Within r²SCAN, tetragonal CaCrFeC$_{2}$ (I-4m2) is found to have a largest sphere-integrated spin magnetic moment of 1.47 Bohr magnetons.
trigonal NaCeNiF$_{6}$ (P-31c) was studied in r2SCAN+U, where its largest sphere-integrated spin magnetic moment equals 1.75 Bohr magnetons.
hexagonal La$_{3}$MnAl$_{3}$Sn$_{2}$ (P-62m) was studied in r²SCAN, where its largest sphere-integrated spin magnetic moment equals 3.75 Bohr magnetons.
Within r2SCAN+U, tetragonal CaMg$_{14}$VO$_{16}$ (P4/mmm) is found to have a largest sphere-integrated spin magnetic moment of 2.22 Bohr magnetons.
RbCuCl3 (C2/c) was studied in r2SCAN+U+rVV10, where its largest sphere-integrated spin magnetic moment equals 0.59 Bohr magnetons and its energy difference E$_{non}$-AM − E$_{AM}$ between the most stable non-altermagnetic and altermagnetic orders equals -9.6 meV per magnetic atom.
tetragonal Co$_{2}$CuGa$_{3}$ (P4/mmm) was studied in r²SCAN, where its largest sphere-integrated spin magnetic moment equals 0.79 Bohr magnetons.
trigonal Ba$_{6}$PtRu$_{2}$O$_{12}$Cl$_{2}$ (P-3m1) was studied in r²SCAN, where its largest sphere-integrated spin magnetic moment equals 1.42 Bohr magnetons.
monoclinic Ni$_{2}$Rh$_{2}$Ir$_{5}$ (C2/m) was studied in r²SCAN, where its largest sphere-integrated spin magnetic moment equals 0.63 Bohr magnetons.
Within r2SCAN+U, tetragonal cobaltic fluoride (CoF$_{3}$) (P4/mbm) is found to have a largest sphere-integrated spin magnetic moment of 3.09 Bohr magnetons and an energy difference E$_{non}$-AM − E$_{AM}$ between the most stable non-altermagnetic and altermagnetic orders of -66 meV per magnetic atom. In the lab, CoF3 (rhombohedral VF3 type, R-3c) shows an ordered moment of 4.4 μB (for Co, neutron diffraction).
Within r²SCAN, tetragonal U$_{2}$Ni$_{2}$In (P4/mbm) is found to have a largest sphere-integrated spin magnetic moment of 1.98 Bohr magnetons and an energy difference E$_{non}$-AM − E$_{AM}$ between the most stable non-altermagnetic and altermagnetic orders of -7.1 meV per magnetic atom.
tetragonal Y$_{6}$AgIn (I4/mmm) was studied in r²SCAN, where its largest sphere-integrated spin magnetic moment equals 0.39 Bohr magnetons.
trigonal Cs$_{3}$NaAg$_{2}$F$_{9}$ (P-3m1) was studied in r²SCAN, where its largest sphere-integrated spin magnetic moment equals 0.61 Bohr magnetons.
Within r²SCAN, Ta4Cr2Al3C3 (C2/c) is found to have a largest sphere-integrated spin magnetic moment of 1.93 Bohr magnetons and an energy difference E$_{non}$-AM − E$_{AM}$ between the most stable non-altermagnetic and altermagnetic orders of -105 meV per magnetic atom.
Within r2SCAN+U, monoclinic Na$_{2}$Mn(CO$_{3}$)(SO$_{4}$) (P2$_{1}$/m) is found to have a largest sphere-integrated spin magnetic moment of 4.22 Bohr magnetons.
CdMnSe2 (P3m1) was studied in r2SCAN+rVV10, where its largest sphere-integrated spin magnetic moment equals 4.28 Bohr magnetons.
Within r²SCAN, V2Cr6Mn (C2/m) is found to have a largest sphere-integrated spin magnetic moment of 2.81 Bohr magnetons.
orthorhombic MgFeB$_{4}$ (Pbam) was studied in r²SCAN, where its largest sphere-integrated spin magnetic moment equals 1.07 Bohr magnetons and its energy difference E$_{non}$-AM − E$_{AM}$ between the most stable non-altermagnetic and altermagnetic orders equals -25 meV per magnetic atom.
Within r²SCAN, monoclinic LaMnSi$_{2}$ (P2$_{1}$/m) is found to have a largest sphere-integrated spin magnetic moment of 3.16 Bohr magnetons. Experimentally, LaMnSi2 (Cmcm) has an ordered moment of 2.07 μB (for Mn, 2 K, neutron powder diffraction).
monoclinic Co$_{2}$Si(P$_{2}$O$_{7}$)$_{2}$ (C2/c) was studied in r2SCAN+U, where its largest sphere-integrated spin magnetic moment equals 2.60 Bohr magnetons, its splitting between spin-up and spin-down bands averaged over the top 1 eV of filled states equals 0.007 eV, its avg. spin splitting (CBM to CBM + 1 eV) equals 0.004 eV and its energy difference E$_{non}$-AM − E$_{AM}$ between the most stable non-altermagnetic and altermagnetic orders equals 0.0 meV per magnetic atom.
Within r²SCAN, Y2MnAgC (P4/mmm) is found to have a largest sphere-integrated spin magnetic moment of 3.00 Bohr magnetons.
Within r2SCAN+U, monoclinic Ba$_{2}$FeO$_{4}$ (P2$_{1}$/c) is found to have a largest sphere-integrated spin magnetic moment of 3.01 Bohr magnetons and an energy difference E$_{non}$-AM − E$_{AM}$ between the most stable non-altermagnetic and altermagnetic orders of -8.9 meV per magnetic atom.
Within r²SCAN, orthorhombic V$_{2}$Co$_{3}$Ga (Cmmm) is found to have a largest sphere-integrated spin magnetic moment of 1.48 Bohr magnetons.
Within r²SCAN, orthorhombic Fe$_{8}$RhS$_{8}$ (Fmmm) is found to have a largest sphere-integrated spin magnetic moment of 2.97 Bohr magnetons and an energy difference E$_{non}$-AM − E$_{AM}$ between the most stable non-altermagnetic and altermagnetic orders of -107 meV per magnetic atom.
monoclinic NaFe$_{3}$Br$_{9}$ (Cc) was studied in r2SCAN+U+rVV10, where its largest sphere-integrated spin magnetic moment equals 3.86 Bohr magnetons, its splitting between spin-up and spin-down bands averaged over the top 1 eV of filled states equals 0.012 eV, its avg. spin splitting (CBM to CBM + 1 eV) equals 0.004 eV and its energy difference E$_{non}$-AM − E$_{AM}$ between the most stable non-altermagnetic and altermagnetic orders equals 0.6 meV per magnetic atom.